DFT results

At the DFT (r2SCAN) level, In$_{2}$Mo$_{5}$O$_{10}$ (P$\bar{1}$) shows a bulk elastic modulus of 67 GPa.
At the DFT (r2SCAN) level, CuLa$_{2}$Ni$_{3}$ScTh (Pmm2) shows a bulk elastic modulus of 62 GPa.
At the r2SCAN+rVV10 level, Ba7Ta6O21 (P63/mmc) shows a bulk elastic modulus of 136 GPa.
According to DFT (r2SCAN), B$_{2}$Ir$_{2}$Zn (I4/mmm) has a bulk elastic modulus of 247 GPa.
At the DFT (r2SCAN) level, Y2PtSn6 (Cmmm) shows a bulk elastic modulus of 70 GPa.
At the DFT (r2SCAN) level, Ba2Pt3Ag8Cd6 (R-3m) shows a bulk elastic modulus of 74 GPa.
At the r2SCAN+rVV10 level, Ba$_{3}$F$_{3}$N (R$\bar{3}$) shows a bulk elastic modulus of 46 GPa.
According to DFT (r2SCAN), C$_{7}$Lu$_{6}$Nb$_{2}$ (Fm$\bar{3}$m) has a bulk elastic modulus of 164 GPa.
According to DFT (r2SCAN), Al$_{7}$Ba$_{2}$TeZr$_{2}$ (P$\bar{3}$m1) has a bulk elastic modulus of 47 GPa.
According to DFT (r2SCAN), CoLuO$_{3}$ perovskite has a bulk elastic modulus of 231 GPa.
At the r2SCAN+U level, BaBiF$_{6}$Rb (P$\bar{6}$) shows a bulk elastic modulus of 67 GPa.
According to r2SCAN+rVV10, Sb$_{3}$SrTh$_{5}$ (Pm) has a bulk elastic modulus of 68 GPa.
At the r2SCAN+rVV10 level, Ba$_{5}$F$_{12}$Rb$_{2}$ (R$\bar{3}$m) shows a bulk elastic modulus of 49 GPa.
At the DFT (r2SCAN) level, LuNiSn (Pnma) shows a bulk elastic modulus of 105 GPa.
At the r2SCAN+rVV10 level, As$_{35}$Ga$_{18}$In$_{17}$MnTe (Pm) shows a bulk elastic modulus of 66 GPa.
According to r2SCAN+rVV10, Nb3MoInB4 (Immm) has a bulk elastic modulus of 202 GPa.
At the DFT (r2SCAN) level, Be$_{3}$N$_{3}$Ta (P6$_{3}$/mmc) shows a bulk elastic modulus of 265 GPa.
At the DFT (r2SCAN) level, Ni3CuZn4 (P4/mmm) shows a bulk elastic modulus of 159 GPa.
At the DFT (r2SCAN) level, Nb shows a bulk elastic modulus of 176 GPa. When Nb (Im-3m) is measured, the bulk modulus is 170 GPa.
According to r2SCAN+U, La15AgCu16O48 (Cm) has a bulk elastic modulus of 152 GPa.
According to r2SCAN+rVV10, AlSbTeZn (R3m) has a bulk elastic modulus of 54 GPa.
At the DFT (r2SCAN) level, CuSbSc (R3m) shows a bulk elastic modulus of 90 GPa.
At the DFT (r2SCAN) level, Ge$_{6}$Pd$_{20}$Y$_{3}$ (Fm$\bar{3}$m) shows a bulk elastic modulus of 153 GPa.
According to r2SCAN+U+rVV10, CuNaO$_{2}$ (C2/m) has a bulk elastic modulus of 77 GPa.
According to DFT (PBEsol), K$_{2}$PPt$_{8}$ (Amm2) has a bulk elastic modulus of 155 GPa.
At the DFT (r2SCAN) level, Co$_{8}$CrMn$_{7}$S$_{16}$ (P$\bar{4}$) shows a bulk elastic modulus of 65 GPa.
At the DFT (r2SCAN) level, MnSi$_{4}$Ta (P4/mmm) shows a bulk elastic modulus of 170 GPa.
At the DFT (r2SCAN) level, Ge$_{2}$Ni$_{3}$ (P6$_{3}$/mcm) shows a bulk elastic modulus of 173 GPa.
At the DFT (r2SCAN) level, O$_{17}$Ti$_{9}$ (C2/m) shows a bulk elastic modulus of 146 GPa.
According to DFT (r2SCAN), In31TcO31N (Cm) has a bulk elastic modulus of 97 GPa.
At the r2SCAN+rVV10 level, AlMgSbTe (Pc) shows a bulk elastic modulus of 46 GPa.
According to r2SCAN+rVV10, Ag$_{2}$GeRaS$_{4}$ (I222) has a bulk elastic modulus of 43 GPa.